Calculated properties

compound & symmetry & system & expt. & functional & volume [Å³ per atom] \\
\hline
high quartz (SiO2) & - & (10-10) biaxial strain, ε = -1% & unstrained SiO2 (P6222): volume = 13.23 Å³/atom (diffraction) & DFT (r2SCAN) & 13.5 \\
trigonal ordered NbS0.5Se1.5 & P3m1 & - & - & PBE+D3(BJ) & 20.6 \\
ZrHfO4 & P4/mmm & - & - & DFT (PBEsol) & 10.8 \\
tetragonal KLaZr2O6 & I-42m & (001) biaxial strain, ε = -3.6% & - & DFT (PBEsol) & 13.1 \\
hexagonal GeHfO4 & P6_3mc & - & GeHfO4 (I41/a): volume = 10.34 Å³/atom (diffraction) & DFT (r2SCAN) & 25.2 \\
tetragonal Si2GeC & P-4m2 & under uniaxial strain of -0.8% in the [110] direction & - & DFT (PBE) & 15.3 \\
SiGe & Pmna & - & - & DFT (PBEsol) & 21.3 \\
orthorhombic TaSiCSn & Pmm2 & at 5 GPa & - & PET-OMat-S (machine-learned potential) & 16.4 \\
CdSn3S2Se2 & R-3m & +0.5% biaxial strain in the (0001) plane & - & PET-OMAD-S (machine-learned potential) & 24.0 \\
orthorhombic CuH2AsO4 & Pna2_1 & under uniaxial strain of -1.5% in the [010] direction & - & DFT (PBE) & 12.9 \\
tetragonal Nd2CuO4 & I4/mmm & under uniaxial strain of -1.5% in the [001] direction & unstrained Nd2CuO4 (I4/mmm): volume = 13.53 Å³/atom (diffraction) & DFT (LDA) & 12.2 \\
trigonal Ga3Al3As5Sb & P3m1 & (10-10) biaxial strain, ε = -1.5% & - & SevenNet-l3i5 (machine-learned potential) & 24.4 \\
trigonal ordered Ge0.125Si0.875C & P3m1 & under uniaxial strain of -1% in the [0001] direction & - & rVV10 & 10.7 \\
monoclinic ordered Ta0.5Nb0.5P & C2/m & - & - & DFT (PBE) & 16.6 \\
thortveitite-type Zn2P2O7 & - & - & Zn2P2O7 (C2/c): volume = 10.96 Å³/atom (diffraction) & DFT (PBE) & 11.2 \\
HfZr2Nb2N5 & R3m & +0.5% uniaxial strain along [0001] & - & MACE-MPA-0 (machine-learned potential) & 11.6 \\